## Li$_{2}$B (#63)
r²SCAN results
volume: 13.6 Å³ per atom

## Tb$_{3}$Pt$_{4}$Si$_{4}$ (#71)
r²SCAN results
volume: 18.6 Å³ per atom

## Ti$_{8}$W$_{2}$Ir (#12), spin-restricted
r²SCAN results
volume: 16.2 Å³ per atom

## Ba$_{3}$Ga$_{3}$N$_{5}$ (#15)
r²SCAN results
volume: 17.4 Å³ per atom
experimental value: volume 17.38 Å³/atom (293 K, diffraction)

## Sr$_{4}$SnN$_{4}$ (#2)
HSE results
volume: 19.2 Å³ per atom

## TaWNi6 (Pmm2)
r²SCAN results
volume: 11.8 Å³ per atom

## Y$_{3}$Se$_{4}$ (#139)
r²SCAN results
volume: 26.7 Å³ per atom

## ordered Bi$_{2}$Te$_{1.5}$Se$_{1.5}$ (#160)
HSE06+D3 results
volume: 29.7 Å³ per atom

## weberite-type Cd$_{2}$Sb$_{2}$O$_{7}$
r²SCAN results
volume: 12.4 Å³ per atom

## K$_{4}$CaBr$_{6}$ (#167)
r2SCAN+rVV10 results
volume: 33.3 Å³ per atom

## spinel MgSc$_{2}$Se$_{4}$ (#227)
r²SCAN results
volume: 24.9 Å³ per atom

## Mo$_{8}$Ga$_{41}$ (#148)
revTPSS results
volume: 17.0 Å³ per atom
experimental value: volume 17.43 Å³/atom (300 K, diffraction)